Simulation summary

Within PBE, a neutral antimony vacancy in monoclinic CdSbS2Br (C2/m) (30-atom supercell) is found to have a largest spin moment on one atom of 0.075 μB.

Within MACE-MPA-0 (machine-learned potential), hexagonal TiNbAlC (P-6m2) (remark: without LO-TO splitting) is found to have a highest zone-center phonon frequency of 573 cm-1.

Within WC, cubic MnFe3 (Pm-3m) (remark: doubtful) is found to have a density of states within about 0.4 eV of the Fermi level of 1.554 states/eV per atom.

A neutral zinc vacancy (site 1 of 6) in trigonal Zn2SSe (P3m1) (36-atom supercell) was studied in LDA (remark: doubtful), where its net spin moment of the cell equals 0.218 μB and its largest spin moment on one atom equals 0.049 μB.

Sn2GeSi (R3m) was studied in HSE06, where its computed band gap equals 0.53 eV.

orthorhombic MoReS2Te2 (Imm2) was studied in PBEsol, where its density of states within about 0.4 eV of the Fermi level equals 0.391 states/eV per atom.

Ca6SnGeO2 (Fm-3m) was studied in PBEsol, where its lattice constant a equals 9.460 Å.

Within rev-vdW-DF2, a sheet of orthorhombic GeS (Pnma) (1 layer) is found to have an electron affinity of 3.57 eV. Experiment gives GeS (Pnma) an electron affinity of 4.11 eV (photoemission ionisation energy minus band gap).